Calculated properties

| compound | symmetry | case | theory | volume per atom [Å³ per atom] | experimental value |
|---|---|---|---|---|---|
| SnAl2ZnN4 | I-4, No. 82 | - | HISS | 11.6 | - |
| MoCo2 | Cmcm | at 5 GPa | GGA-PBEsol | 11.4 | - |
| Y2PtTe | R3m | - | OFR2 | 26.6 | - |
| InGaS2 | R3m | -3% biaxial strain in the (0001) plane | DFT-LDA | 21.8 | - |
| Ni6ZrSi4 | P-6m2, No. 187 | - | BEEF-vdW | 12.4 | - |
| Ba4Se3Te | I4/mmm, No. 139 | -0.5% axial strain in the [110] direction | PET-MAD-S 1.6+D3(BJ) (machine-learned potential) | 37.6 | - |
| beta-molybdenum digermanide | - | - | r²SCAN+D3(BJ)-ATM | 14.9 | MoGe2 (Pnma): volume = 15.65 Å³/atom (diffraction) |
| ZrTaC | P21/m | - | GGA-PBEsol | 15.0 | - |
| SnGe | R-3m, No. 166 | under biaxial strain of -1% in the (0001) plane | r²SCAN | 28.7 | - |
| Zr3Ti | Pm-3m, No. 221 | - | r²SCAN | 21.8 | - |
| MoLaN3 | Cmcm, No. 63 | - | mBEEF | 15.2 | - |
| LiO2Cl | Cmcm, No. 63 | - | HSE06+D3 | 13.9 | LiO2Cl (P42/ncm): volume = 14.35 Å³/atom (293 K, diffraction) |
| Ga4C3 | R-3m | -0.8% biaxial strain in the (0001) plane | GGA-PBEsol | 12.1 | - |
| W2Nb3TaC3 | P3m1, No. 156 | - | r²SCAN+rVV10+SOC | 13.4 | - |
| NbTi4ZrN6 | P3m1, No. 156 | - | HSE | 9.9 | - |
| YGaN2 | P-4m2 | - | r²SCAN | 14.7 | - |
| TaBaN2 | R-3m, No. 166 | - | optB88-vdW | 14.9 | - |
| GaAgSeTe | Cc, No. 9 | pressurized to 3 GPa | r²SCAN | 26.3 | - |
| Au4Si | I-42m | - | PET-OMat-S (machine-learned potential) | 18.5 | - |
| Sn3GeTe4 | Pm-3m, No. 221 | - | revPBE0 | 31.0 | - |
| PbSi5 | C2/m, No. 12 | - | PET-OMAD-S (machine-learned potential) | 22.7 | - |
| AlGa2Ir3 | P4/mmm, No. 123 | - | PET-OMAD-S (machine-learned potential) | 13.6 | - |
| AlHf2 | I4/mcm, No. 140 | - | DFT-LDA | 19.0 | - |
| YFeAl2 | Cmcm | - | HSE | 18.8 | - |